DFT results

When ordered MnSe0.5Te0.5 (Cm, No. 8) (biaxially strained by +2% in the (010) plane, cell otherwise fixed) is calculated with GGA-PBEsol, the maximum spin magnetic moment on a single atom is 4.084 Bohr magnetons, the E_strain is 5.198 meV/atom and the average in-plane normal stress (+ tensile, − compressive) is 1.694 GPa. When YNi2Si2 (I4/mmm, No. 139) is calculated with GGA-PBE (remark: doubtful: it includes the strain energy of another functional's geometry), the formation energy is -0.86 eV per atom. When ordered Sn0.5Ge0.5S0.5Se0.5 (R3m, No. 160) is calculated with GGA-PBE, the cell volume per atom is 24.6 Å^3/atom. When BeSeO4 (I-4) (on the lattice of BeSO4) is calculated with MACE-MPA-0 (machine-learned potential) (remark: without LO-TO splitting), the top zone-centre optical mode is 853 cm⁻¹. We ran GGA-PBEsol on Li2RhAl (F-43m, No. 216) (+3.6% strain applied along the [110] axis) and found that its cell volume per atom is 13.3 Å^3/atom. In the lab, unstrained Li2RhAl (F-43m) shows a volume of 13.57 Å³/atom (diffraction). When HfTiO4 (P2/c) is calculated with MACE-MPA-0 (machine-learned potential), the cell volume per atom is 11.3 Å^3/atom. When Y2CoCrO6 (P21/c) is calculated with PBE+U, the cell volume per atom is 11.0 Å^3/atom. When CSi9 (Imm2) is calculated with GGA-PBE (remark: doubtful: it includes the strain energy of another functional's geometry), the formation energy is 0.11 eV per atom. When Co10Pd5Ni (Pm, No. 6) (+1% strain applied along the [001] axis) is calculated with GGA-PBEsol, the magnetic moment is 1.27 μB per atom. We ran SevenNet-l3i5 (machine-learned potential) on Ba2TiPbO6 (P4/mmm, No. 123) and found that its cell volume per atom is 14.8 Å^3/atom. When Cs2SiSe3 (C2/m) (+5.4% shear strain between [001] and [010]) is calculated with PBE+D3(BJ), the computed band gap is 2.08 eV. When Ba2Pt5Pd5 (Cmmm, No. 65) is calculated with GGA-PBEsol, the average DOS within approximately ±0.4 eV of the Fermi level is 0.740 states/eV per atom. We ran rVV10 on ordered W0.25Mo0.75SeTe (P3m1, No. 156) and found that its formation energy is -0.33 eV per atom. When ordered W0.25Mo0.75S2 (Pmm2, No. 25) is calculated with LDA (remark: doubtful: it includes the strain energy of another functional's geometry), the formation energy is -1.14 eV per atom. When a nanosheet of NbOBrI (biaxial strain ε_∥ = -0.75%) is calculated with GGA-PBE, the EA is 4.60 eV. When WRu3 (Pm-3m) is calculated with BLYP, the cell volume per atom is 15.0 Å^3/atom.